First-principles data

Crystal	Space group	Functional	Result	experiment
trigonal CsV3Sn3Sb2	P3m1	the learned potential PET-OMATPES, at its own relaxed structure and not DFT's	volume of the structure optimised with an ML potential alone 28.42 Å³ per atom; MLIP formation energy of the MLIP-relaxed structure -0.217 eV/atom; E_hull (ML potential only, no DFT relaxation) 50 meV per atom	-
triclinic Ba3Ge7S17	P1	HSEsol	calculated smallest direct gap 2.61 eV; D_calc 3.64 g/cm^3; decomposition energy ΔE_d (compound minus competing phases) 57 meV per atom	-
cubic LaNi13	Fm-3c	r2SCAN+rVV10	D_calc 8.69 g/cm^3; decomposition energy ΔE_d (compound minus competing phases) 27 meV per atom; energy of cohesion 4.93 eV/atom; DOS at the Fermi level 1.36 per eV per atom	-
rhombohedral cesium tin fluoride	R3m	r2SCAN+rVV10	D_calc 4.69 g/cm^3; decomposition energy ΔE_d (compound minus competing phases) 68 meV per atom; energy of cohesion 4.08 eV/atom	-
hexagonal HfNiSi	P-62m	r2SCAN	E_f -0.84 eV/atom	-
tetragonal MgMn2Sb2	P4_2/nmc	r2SCAN+rVV10	E_f -0.25 eV/atom	-
MoReN	P63mc	r2SCAN	calculated E_g 0.00 eV	-
rhombohedral BaHgS2	R-3m	r2SCAN+rVV10	E_f -1.27 eV/atom	-
NaW2O6	Immm	r2SCAN+U	mean atomic volume 12.3 Å³ per atom	-
orthorhombic YAcO2Cl2	Imma	r2SCAN	E_f -3.45 eV/atom	-
orthorhombic manganese(III) hydroxide	P2_12_12_1	r2SCAN+U+rVV10	D_calc 3.33 g/cm^3; decomposition energy ΔE_d (compound minus competing phases) -1 meV per atom	-
orthorhombic lead(II) oxide	Cmcm	rev-vdW-DF2	mean atomic volume 23.6 Å³ per atom	PbO (P4/nmm): volume = 19.65 Å³/atom (30 K, diffraction)
rhombohedral RuOsIr2	R-3	r2SCAN, fully quasi-harmonic	orientationally averaged coefficient of linear thermal expansion α_L at 300 K from fully quasiharmonic r²SCAN calculations 6.7 ×10⁻⁶ K⁻¹	-
KTaBr6	F-43m	r2SCAN+rVV10	magnetic moment 0.00 μB/atom	-
LiMg3Pt2As	Cmme	r2SCAN	mean atomic volume 17.5 Å³ per atom	-
Ba2HfGeO6	Fm-3m	HSE06	calculated E_g 5.91 eV	-
tetragonal SrZnNF	P4/nmm	HSE06	calculated E_g 2.51 eV	-
hexagonal uranium trioxide	P6_3/mmc	r2SCAN+rVV10	D_calc 7.70 g/cm^3; decomposition energy ΔE_d (compound minus competing phases) 546 meV per atom; energy of cohesion 6.33 eV/atom	UO3 (orthorhombic): density = 7.29 g/cm³ (printed as relative density)
trigonal NaNiIO6	P312	r2SCAN	D_calc 4.62 g/cm^3; decomposition energy ΔE_d (compound minus competing phases) -7 meV per atom; energy of cohesion 3.51 eV/atom	-
trigonal LiNb2Te4	P-3m1	r2SCAN+D4	D_calc 6.76 g/cm^3; DOS at the Fermi level 0.555 per eV per atom	-
tetragonal Tl2CdSnTe4	I-42m	r2SCAN+rVV10	D_calc 7.27 g/cm^3	-
cubic Cs3NbSe4	I-43m	HSE06	magnetic moment 0.00 μB/atom	-
triclinic VBrCl2	P-1	r2SCAN+U	E_f -1.35 eV/atom	-
TiTa2Co4RuB2	P4/mbm	r2SCAN	max. atomic moment 1.08 Bohr magnetons; saturation magnetic polarisation J_s 0.38 T; magnitude of the spin polarization at the Fermi level 70 %; lowest energy among non-FM spin configurations, referenced to FM 6.9 meV per magnetic atom	-